First-principles data

Hf<sub>7</sub>N<sub>4</sub>Ta (#156); DFT (PBEsol); mean atomic volume 14.9 Å^3/atom
Ga<sub>3</sub>In<sub>5</sub>SSe<sub>7</sub> (#156), at 2 GPa; r²SCAN+D3(BJ); mean atomic volume 25.7 Å^3/atom
Al<sub>4</sub>Co<sub>2</sub>Pt (#12), R-3m order with 100% unlike pairs; DFT (PBEsol); mean atomic volume 13.4 Å^3/atom
PdSb<sub>3</sub>Sr (#107); DFT (PBEsol); mean atomic volume 26.6 Å^3/atom
AgCu2 (Cmcm); AM05; mean atomic volume 13.2 Å^3/atom
CdHg<sub>2</sub>S<sub>4</sub>Zn (#40); hybrid DFT (HSE06); mean atomic volume 24.3 Å^3/atom
CsMg<sub>2</sub>NaP<sub>2</sub> (#99); DFT (r2SCAN); mean atomic volume 27.2 Å^3/atom
Ag<sub>8</sub>Au (#139), +1% biaxial strain in the (001) plane; DFT (PBEsol); mean atomic volume 16.7 Å^3/atom
Al<sub>5</sub>CoPt<sub>2</sub> (#139); DFT (r2SCAN); mean atomic volume 14.1 Å^3/atom
O<sub>12</sub>SnSr<sub>4</sub>Zr<sub>3</sub> (#123), at 2 GPa; rigid-ion Morse (force field); mean atomic volume 14.0 Å^3/atom
GaHfMnPd (#216); DFT (r2SCAN); mean atomic volume 14.9 Å^3/atom
Ag<sub>3</sub>AsO<sub>4</sub> (#218), -1% biaxial strain in the (001) plane; DFT (r2SCAN); mean atomic volume 14.4 Å^3/atom [measured: unstrained Ag3AsO4 (P-43n): volume 14.31 Å³/atom (diffraction)]
MoSSe<sub>3</sub>W (#6); MACE-MPA-0+D3(BJ) (machine-learned potential); mean atomic volume 20.0 Å^3/atom
Ag<sub>3</sub>Pt (#221), at 12 GPa; DFT (PBEsol); mean atomic volume 15.1 Å^3/atom
Sc<sub>2</sub>Te<sub>3</sub> (#70); hybrid DFT (HSE06); mean atomic volume 30.1 Å^3/atom [measured: volume 29.41 Å³/atom (298 K, diffraction)]
ordered In<sub>0.75</sub>Al<sub>0.25</sub>As (#8); DFT (r2SCAN); mean atomic volume 27.0 Å^3/atom